DFT results

compound, symmetry, case, theory, remark, result, measured
alpha-B, R-3m, -, DFT-r2SCAN, -, lattice parameter a 4.899 Å; cell length c 12.51 Å, "a = 4.909, c = 12.57 Å (alpha-rhombohedral, single crystal, 90 K, hexagonal setting, single-crystal X-ray diffraction)"
AmCl3, P63/m, "neutral O interstitial, 24-atom cell, from the pure elements", DFT-r2SCAN, doubtful: the cell isn't fully relaxed, ΔEf 2.66 eV, -
SrAu6Si (10-10) surface, R-3m, 3.9 Å thick film, DFT-r2SCAN, -, mean nearest-neighbour distance 2.532 Å; film thickness (nucleus to nucleus) 3.337 Å; min. internuclear distance 2.397 Å, -
Cu2ZnBr4, I-42m, -, PBEsol+U, -, computed energy band gap 2.32 eV, -
CsSnSb, C2/m, -, DFT-r2SCAN, -, formation enthalpy -0.44 eV per atom, -
IrAlF6 (10-10) surface, R-3, 7.1 Å thick film, DFT-HSE06, -, computed energy band gap 2.26 eV, -
CaLaGaSi, Amm2, "neutral Ca-site vacancy, pure-element reservoirs, 28-atom supercell", r²SCAN+D3(BJ)-ATM, doubtful: it includes the strain energy of another functional's geometry, ΔEf 2.74 eV, -
ordered Ta0.5Nb0.5PtSi, Pmn2_1, -, DFT-r2SCAN, -, volume 15.1 A^3/atom, -
Ti2Co3Al (100) surface, Cmmm, 6.2 Å thick film, DFT-r2SCAN, doubtful, magnetic moment 0.19 μB per atom, -
La3NiAlS7, P6_3, "Ni-site Au, 1 of 4 replaced", DFT-r2SCAN, not the ground state, lattice parameter a 10.12 Å; cell length c 6.182 Å; average distance from the impurity site to the 6 nearest atoms 2.656 Å; change in cell volume per atom 0.377 %, -
Ca2AuAsO6, C2/m, -, DFT-HSE06, -, computed energy band gap 3.59 eV, -
ordered SrMg0.5Zn0.5 (110) surface, Fm-3m, 8.4 Å thick film, DFT-PBEsol, -, electron work function 2.90 eV, -
Ag5BiTe6, C2/m, "neutral Bi on the Te site (site 2 of 2), periodic cell with 36 atoms", DFT-r2SCAN, -, mean outward NN displacement Δr around the defect 0.057 Å; largest atomic shift in the host crystal 0.585 Å, -
Sc3ZrO, Cm, -, DFT-PBEsol, -, bulk modulus B0 90 GPa, -
Mn2PtCu, F222, -, optB86b-vdW, not the ground state, computed energy band gap 0.00 eV, -
BaSrCaTaO6, Cm, -, SevenNet-0 (machine-learned potential), -, formation enthalpy -2.85 eV per atom, -